1. MgHgTeSe (space group Cm): PBEsol bulk modulus 43 GPa
2. RuCoNiAl3 (space group P4mm, tetragonal): HSE06 lowest optical phonon at the zone centre (negative if imaginary) 138.8 cm⁻¹
3. TaMo3Se7Te (space group P3m1, trigonal): HSE06+D3(BJ) bulk modulus 67 GPa
4. HgPbF6 (space group R-3, rhombohedral): LDA (VWN) calculated band gap 1.16 eV
5. Sr2HfSnO6 (space group C2/m, monoclinic), using the Sr2TiSnO6 cell parameters: PBEsol lowest optical phonon at the zone centre (negative if imaginary) 82.77 cm⁻¹, mean electronic relative permittivity 4.269, long-wavelength refractive index (mean over directions) 2.066
6. Li4CdN2 (space group R-3m, rhombohedral): r2SCAN volume 11.0 Å³ per atom
7. orthorhombic AgCNS (space group Pnnm): r2SCAN volume 20.2 Å³ per atom; vs experiment: volume = 20.16 Å³/atom (diffraction)
8. MgIrSb (space group F-43m): PET-OMat-S (machine-learned potential) formation energy -0.39 eV per atom
9. PdNi2Al (space group P4/mmm, tetragonal), 5 GPa: r²SCAN+SOC density of states within about 0.2 eV of the Fermi level 0.610 states/eV per atom, largest spin moment on one atom 0.413 μB, largest orbital moment on one atom, in size 0.026 μB
10. beta-HfMo2O8 (space group C2/c): PBEsol volume 12.8 Å³ per atom
11. BeCdSn2As4 (space group I-42m, tetragonal): MGGAC hole mass (harmonic mean over directions) 0.208 m_e
12. inverse Heusler Fe2CoSi (space group F-43m), +1.5% biaxial strain in the (001) plane, other dimensions held: HISS (remark: doubtful: the run may have ended in a false, metastable or unconverged electronic or spin state) lowest optical phonon at the zone centre (negative if imaginary) -517.4 cm⁻¹
13. ordered Hf0.25Zr0.5Ti0.25O2 (space group I-42m, tetragonal), (001) biaxial strain, ε = +1%: r²SCAN+D3(BJ) calculated band gap 3.86 eV
14. Cs2LiCdF6 (space group I4/mmm): r2SCAN calculated band gap 0.00 eV
15. InGaAlN3 (space group Cmc21): r2SCAN (remark: without LO-TO splitting) highest zone-center phonon 740 cm⁻¹
16. zinc-blende CdSe, -1.5% [110] uniaxial strain: optB86b-vdW (remark: without LO-TO splitting) highest zone-center phonon 166 cm⁻¹; vs experiment: unstrained CdSe (zincblende, F-43m): zone-centre TO phonon = 169 cm⁻¹ (300 K)